[DFT-r2SCAN] Sc2O3 in Pbcn (remark: without LO-TO splitting): highest optical phonon frequency at Γ = 645 cm⁻¹; vs measured: Sc2O3 (Ia-3): highest zone-centre phonon 669 cm⁻¹ (powder, Raman)
[DFT-r2SCAN] Sr2HfO4 in Pbam, -3% biaxial strain in the (001) plane (remark: without LO-TO splitting): highest optical phonon frequency at Γ = 672 cm⁻¹
[r2SCAN+D3(BJ)] monoclinic SiAs in C2/m, #12, at 3 GPa (remark: without LO-TO splitting): highest optical phonon frequency at Γ = 536 cm⁻¹
[DFT-r2SCAN] VTaSi₂As₂ in P4mm, #99 (remark: without LO-TO splitting): highest optical phonon frequency at Γ = 450 cm⁻¹